Simulation summary

* Au2Lu (space group #191): rev-vdW-DF2 density of states within about 0.4 eV of the Fermi energy 0.558 states/eV per atom
* MnIr (space group #123), +1.5% biaxial strain parallel to (001), zero out-of-plane strain: hybrid DFT (HSE06) magnetic moment 0.13 Bohr magnetons per atom
* AlCo5 (space group #123): DFT (LDA) average volume per atom 10.5 A^3/atom
* Ge4SeTe3 (space group #6), at 4 GPa: DFT (PBEsol) average volume per atom 23.4 A^3/atom
* LuHI2 (space group P63/mmc), on the lattice of LaHI2: r2SCAN-L calculated band gap E_g 2.94 eV
* ZrIn2MgN4 (space group #25): DFT (PBEsol) polycrystalline transverse sound velocity 3.143 km/s, Debye temperature from elastic wave velocities 434.9 K
* Bi4ScY3O12 (space group #6): mTASK effective mass of electrons 0.98 m_0
* InFe2Ti (space group #123): WC density of states within about 0.2 eV of the Fermi energy 0.916 states/eV per atom, avg. Fermi velocity v_F 2.343 10⁵ m/s, spin polarization near E_F -5.88 %, largest atomic spin magnetic moment 1.955 μ_B
* HfAc2N2Se2 (space group #139): hybrid DFT (HSE06) average volume per atom 21.1 A^3/atom
* Ni6PdFe (space group #123): PET-OMat-S (machine-learned potential) G_Hill 84.97 GPa, E_VRH 221.0 GPa, elastic constant C11 311.6 GPa, elastic constant C12 86.78 GPa, elastic constant C13 153.8 GPa, elastic constant C33 248.2 GPa
* SnTaZrS6 (space group #8), (001) in-plane biaxial strain of -1%: HSE06+D3(BJ) density of states within about 0.2 eV of the Fermi energy 0.152 states/eV per atom
* FeKSe2 (space group #15), (001) in-plane biaxial strain of -1.5%: TASK calculated direct band gap 1.639 eV
* X2-Sc2SiO5 (space group C2/c), +1.5% biaxial strain in the (001) plane, other dimensions held: GW (G0W0 from r2SCAN) calculated direct band gap 7.081 eV
* antimony trioxide (Sb2O3) (space group #56): HSE06@PBE calculated direct band gap 2.844 eV [lab value: optical gap 3.32 eV (taking the transition as direct, at an unstated temperature, by diffuse reflectance, on a powder)]
* cubic strontium hafnate (space group #221), Pm-3m starting model: DFT (PBEsol) formation energy from the elements -3.47 eV/atom [lab value: SrHfO3 (monoclinic): formation enthalpy -1783.6 kJ/mol (298 K)]
* AuSi4Sb2 (space group C2/m), +1% biaxial strain in the (001) plane: DFT (r2SCAN) maximum first-shell bond length around antimony 3.053 Å, out-of-plane strain normal to (001) -0.546 %
* Sn3GaIr4La2 (space group #115): hybrid DFT (HSE06) formation energy from the elements -0.74 eV/atom
* manganese telluride (MnTe) (space group #194), (0001) in-plane biaxial strain of +2%: DFT (r2SCAN) magnetic moment 0.00 Bohr magnetons per atom
* Al6Mn (space group #63), -0.75% [001] uniaxial strain: r2SCAN+rVV10 average volume per atom 14.8 A^3/atom
* CaSc2CSn (space group #123): hybrid DFT (HSE06) density of states within about 0.2 eV of the Fermi energy 0.070 states/eV per atom
* SnAuSb (space group #216): PET-OMat-S (machine-learned potential) formation energy from the elements -0.08 eV/atom
* PtZrS3Se (space group #6): DFT (LDA) (remark: doubtful: it includes the strain energy of another functional's geometry) formation energy from the elements -0.98 eV/atom
* WTaN (space group #129): r2SCAN+rVV10 density of states within about 0.2 eV of the Fermi energy 0.251 states/eV per atom
* AlInCl6 (space group #5): PBEsol+D3(BJ) effective mass of electrons 0.71 m_0